We ran PET-OMAD-S (machine-learned potential) on Al₆BP₆Sb (R3m) and found that its average volume per atom is 20.2 Å^3/atom. We ran BEEF-vdW on the barium copper oxide BaCuO₂ (Cmmm) ([010] axis strained uniaxially by -0.8%) and found that its average volume per atom is 15.9 Å^3/atom. We ran r2SCAN+D3(BJ) on fcc Kr (Fm-3m) and found that its average volume per atom is 46.3 Å^3/atom. We ran MACE-MPA-0 (machine-learned potential) on CaSnSb2O8 (Cmmm) and found that its average volume per atom is 12.9 Å^3/atom. When the barium strontium titanium oxide BaSrTi₂O₆ (Fm-3m) is calculated with r²SCAN, the average volume per atom is 12.4 Å^3/atom. Experimentally, unstrained CuO (C2/c) has a volume of 10.11 Å³/atom (diffraction). When the copper oxide CuO (Cmce) ([100] axis strained uniaxially by -0.5%) is calculated with GGA-PBEsol, the average volume per atom is 10.1 Å^3/atom. When Sc₃Ni₂Ag intermetallic (P4/mmm) is calculated with r²SCAN, the average volume per atom is 17.1 Å^3/atom. We ran SOGGA on the zinc indium tin antimonide ZnIn₂SnSb₄ (Fmm2) and found that its average volume per atom is 32.5 Å^3/atom. We ran r²SCAN on the lithium germanide LiGe₂ (R-3m) and found that its average volume per atom is 19.7 Å^3/atom. We ran WC on orthorhombic CuO₂Sr ([001] axis strained uniaxially by -1.2%) and found that its average volume per atom is 14.1 Å^3/atom. When CuAg₇ intermetallic (I4/mmm) is calculated with SevenNet-0 (machine-learned potential) (remark: doubtful), the average volume per atom is 17.4 Å^3/atom. When C12H10Cl2CdN2O4 (P-1) is calculated with HSE06+D3(BJ), the average volume per atom is 11.0 Å^3/atom. Measurements on unstrained GeO2 (P42/mnm) find a volume of 9.21 Å³/atom (diffraction). When α-PbO2-type GeO2 (Pbcn) (-1% biaxial strain in the (010) plane) is calculated with SevenNet-0 (machine-learned potential), the average volume per atom is 9.4 Å^3/atom. As measured, Cu (Fm-3m) has a volume of 11.58 Å³/atom (diffraction). We ran EAM (force field) on Cu and found that its average volume per atom is 11.8 Å^3/atom. When B₂GaN₄Sc (I-4m2) is calculated with PET-OMAD-S (machine-learned potential) (remark: doubtful: it relaxed to a cell whose proportions differ from the given one's by over 8%), the average volume per atom is 9.5 Å^3/atom. When Bi₂SbScTe₆ (Pm) is calculated with LDA, the average volume per atom is 31.6 Å^3/atom. When CaFeO₆Te (P312) (↑↑ spin arrangement) is calculated with GGA-PBEsol, the average volume per atom is 12.3 Å^3/atom. Measurements on SY (Fm-3m) find a volume of 20.65 Å³/atom (diffraction). When NaCl-type SY is calculated with HSE06, the average volume per atom is 20.8 Å^3/atom. When the zirconium titanium tungsten silicide Zr₂TiWSi₄ (Pm) (+0.75% (001) biaxial strain) is calculated with r²SCAN, the average volume per atom is 16.1 Å^3/atom. We ran GGA-PBEsol on Ge3Si6C (R3m) (+2% biaxial strain in the (0001) plane) and found that its average volume per atom is 19.4 Å^3/atom. When the ruthenium cobalt nickel silicide RuCo₂Ni₂Si₁₀ (R3m) is calculated with r²SCAN, the average volume per atom is 13.1 Å^3/atom. When H₄Si (I-43m) (at 1 gigapascals) is calculated with optB88-vdW, the average volume per atom is 11.1 Å^3/atom. We ran LDA on the platinum copper phosphide Pt₅CuP (P4/mmm) and found that its average volume per atom is 14.4 Å^3/atom. When Mn4Fe2GeSi (P-4m2) is calculated with GGA-PBEsol (remark: doubtful), the average volume per atom is 10.9 Å^3/atom. Measurements on PdTi2 (I4/mmm) find a volume of 16.00 Å³/atom (diffraction). We ran GGA-PBEsol on MoSi2-type PdTi₂ (I4/mmm) and found that its average volume per atom is 15.5 Å^3/atom. When the neodymium iron rhodium oxide Nd₂FeRhO₆ (P4/mmm) is calculated with GGA-PBEsol, the average volume per atom is 11.4 Å^3/atom. When HfPd2In (P4/mmm) is calculated with PET-OMat-S (machine-learned potential), the average volume per atom is 18.5 Å^3/atom. In the lab, BaTiS3 (P63/mmc) shows a volume of 22.92 Å³/atom (diffraction). We ran SOGGA on the barium titanium sulfide BaTiS₃ (P4mm) (remark: doubtful) and found that its average volume per atom is 21.3 Å^3/atom. When C₈Nb₃Si₅ (P3m1) (at 2 gigapascals) is calculated with SevenNet-l3i5 (machine-learned potential), the average volume per atom is 11.7 Å^3/atom. We ran GGA-PBEsol on Al₃CoCu₂LiScTa (Pm) and found that its average volume per atom is 14.8 Å^3/atom. We ran WC on BiK₄Na₂P (P-6m2) and found that its average volume per atom is 34.5 Å^3/atom. When the tantalum tungsten tin sulfide Ta₂WSnS₈ (Cm) is calculated with r2SCAN+D3(BJ), the average volume per atom is 19.9 Å^3/atom.